First-principles data

In5NP3As [Imm2], (010) surface plane, slab thickness = 4.1 Å by PBEsol → ionization energy 4.96 eV
hexagonal La2O2S [P-3m1], (11-20) surface plane, slab thickness = 6.0 Å by PBEsol → ionization energy 4.03 eV
TiO2 [Pnma], (010) surface plane, slab thickness = 9.2 Å by HSE06 → ionization energy 8.38 eV [experimental value: TiO2 (anatase, I41/amd): ionisation energy = 7.3 eV (valence band maximum relative to vacuum)]
Ge2SSe [P21/m], sheet, 2 layers by PBEsol → ionization energy 4.86 eV [experimental value: Ge2SSe (alloy, Pnma): ionisation energy = 5.6 eV (XPS)]
chalcopyrite CdGeAs2, (110) surface plane, slab thickness = 12.6 Å by r2SCAN+D3(BJ)-ATM → ionization energy 5.23 eV
diamond cubic Si, (111) surface plane, H-passivated thin film, t = 12.6 Å by rSCAN → ionization energy 4.95 eV
wurtzite AlP, (11-20) surface plane, slab thickness = 9.7 Å by r2SCAN → ionization energy 6.04 eV
Sb4AsTe4Br, neutral Te vacancy (site 1 of 4) in a sheet, 20-atom cell by r2SCAN (remark: doubtful) → ionization energy 5.48 eV
Al3PAs2 [P3m1], (11-20) surface plane, slab thickness = 4.0 Å by r2SCAN+D3(BJ) → ionization energy 6.02 eV
WMoSe4 [C2/m], atomically thin sheet, 1L by PBE+D3(BJ) → ionization energy 5.17 eV
SnGeSe2 [Pmc21], atomically thin sheet, 1L by HSE06@PBE (remark: doubtful) → ionization energy 5.01 eV
SnPtSe4 [P2/m], atomically thin sheet, 2L by optB88-vdW → ionization energy 5.79 eV
alpha-NaFeO2-type SrHfN2 [R-3m], (11-20) surface, 6.6 Å film by HSE06@PBE → ionization energy 3.37 eV
zinc-blende AlSb, (110) surface plane, slab thickness = 11.0 Å by HSE06@PBE → ionization energy 5.15 eV [experimental value: ionisation energy = 5.22 eV ((110) face)]
BaCaF4 [R-3m], (11-20) surface plane, slab thickness = 10.3 Å by PBEsol → ionization energy 6.33 eV
R8 Ge [R-3], (11-20) surface, 12.5 Å film, hydrogen-capped by LDA → ionization energy 4.04 eV